Calculated properties

CuAg₉ (P4/m), -3% biaxial strain in the (100) plane | PET-OMAD-S (machine-learned potential) | strain energy: 12.59 meV atom⁻¹ | average in-plane normal stress (+ tensile, − compressive): -4.057 GPa
MnK₂S₂ (Ibam), -1.5% uniaxial strain along [100] | LAK | maximum local spin moment: 4.365 Bohr magnetons [measured: unstrained MnK2S2 (orthorhombic MnK2S2 type, Ibam): ordered moment 2.279 μB (single crystal, for Mn, 4 K, single-crystal neutron diffraction)]
Ca2MoO5 (I4mm) | DD-r2SCANH | theoretical VBM–CBM gap: 6.48 eV
Ca3HfGeO7 (I4mm) | SCAN | electron effective mass m*: 0.53 m_e
AlCuTi (Imma) | MACE-MPA-0 (machine-learned potential) | lowest ω_opt(Γ) (< 0 if imaginary): 88.05 1/cm
Hf2TaVCr8 (P-4m2) | DFT (PBEsol) | atomic volume: 13.6 Å3/atom
Al₃Ag₂Ni (P3m1), on the lattice of NiAg2In3 | SCAN | near-Fermi-level density of states (DOS, window half-width ≈ 0.2 eV): 0.424 states/eV per atom
CrCsTe₂ (R3m), +1% biaxial strain in the (0001) plane, other dimensions held | HSE06 hybrid DFT | theoretical VBM–CBM gap: 0.98 eV
PtI2Br (C2/c), -1% biaxial strain in the (001) plane | r2SCAN0 | theoretical VBM–CBM gap: 1.83 eV
Ga₂Ge₂O₇ (C2/c) | MACE-MPA-0 (machine-learned potential) | atomic volume: 12.5 Å3/atom
indium sulfide (R3̄m) | revM11 | theoretical VBM–CBM gap: 6.49 eV [measured: In2S3 (I41/amd): band gap 2.1 eV]
MnNi6Cu (P4/mmm) | MACE-MPA-0 (machine-learned potential) | heat of formation: -0.04 eV per atom
SnHgLi₂S₂Te₂ (C2), +5.4% shear strain between [010] and [001] | HSE06 hybrid DFT | theoretical smallest valence-to-conduction band gap at the same k-point: 1.857 eV | strain energy: 5.091 meV atom⁻¹ | shearing stress: 1.126 GPa
CoNaCs₂C₆N₆ (Fm3̄m), +2.4% biaxial strain in the (001) plane | r2SCAN meta-GGA (remark: doubtful) | harmonic average of the effective mass of holes over crystal directions: 4.866 m_e
VMnCoPt (Pmmm) | r2SCAN meta-GGA (remark: doubtful; without LO-TO splitting) | top zone-centre optical mode: 269 1/cm
Sn₂Hg₃S₂Te₃ (R3m) | PET-OMat-S (machine-learned potential) | lowest ω_opt(Γ) (< 0 if imaginary): -63.26 1/cm